Calculated properties

Formula, Space group, measured, Method, Remark, Cell volume per atom [Å^3/atom]
Zn₂PbSiAs₄, "Fmm2, orthorhombic", -, DFT (PBEsol), -, 24
Mg2In6Ga, Immm, -, DFT (r2SCAN), -, 24
W-Ta-Nb-Pt compound W₃TaNb₂Pt₆, "C2/m, monoclinic", -, PET-OMat-S (machine-learned potential), -, 16
CsRbK2Lu4P4O2, Amm2, -, MACE-MPA-0 (machine-learned potential), -, 26
lithium calcium silver arsenide (Li₂CaAg₂As₂), "R3̄m, rhombohedral", -, DFT (PBEsol), -, 18
Mg2HgZnS4, I-42m, -, MACE-MPA-0 (machine-learned potential), -, 23
Zr6GaBi2, P-62m, -, DFT (r2SCAN), -, 23
Mn-Ga-Al compound Mn₃Ga₂Al₂, "C2/m, monoclinic", -, DFT (r2SCAN), -, 14
Ta₂BSe₂, "R3̄m, rhombohedral", -, rVV10, -, 18
H3SBr, R3m, -, PET-MAD-S 1.6+D3(BJ) (machine-learned potential), doubtful: it relaxed to a cell whose proportions differ from the given one's by over 8%, 15
RbTlIn₂I₃Cl, "Pm, monoclinic", -, hybrid DFT (HSE06), -, 44
V-W-Sn compound V₄W₄Sn, "Imm2, orthorhombic", -, PET-OMAD-S (machine-learned potential), -, 15
ZrRh6Ga, P4/mmm, -, DFT (r2SCAN), -, 15
Ti-Fe-Ir compound Ti₂FeIr, "Fm3̄m, cubic", -, DFT (PBEsol), -, 14
TaO2, P21/c, TaO2 (I41/a): volume 11.31 Å³/atom (diffraction), DFT (PBEsol), -, 12
Zr-V-Co compound Zr₂VCo₃, "R3̄m, rhombohedral", -, PET-OMat-S (machine-learned potential), -, 14
cerium manganese silicide (CeMn₂Si₂), "I4/mmm, tetragonal", -, SevenNet-0 (machine-learned potential), -, 16
barium strontium niobium oxide (Ba₂SrNb₂O₈), "R3̄m, rhombohedral", -, DFT (PBEsol), -, 17
ordered PtSe₀.₅STe₀.₅, "P1, triclinic", -, r2SCAN+D3(BJ), -, 20
strontium hafnium ruthenium oxide (Sr₃HfRu₂O₉), "P3̄m1, trigonal", -, DFT (PBEsol), -, 13
TiV2NbO8, Pm, -, MACE-MPA-0 (machine-learned potential), -, 18
Rb₅CuO₂Te, "P4/mmm, tetragonal", -, SCAN, -, 33
Y-Au-Zn-Al compound Y₃AuZn₂Al₃, "P6̄2m, hexagonal", -, DFT (r2SCAN), -, 20
Na2Cd2PSb, Cm, -, DFT (r2SCAN), -, 25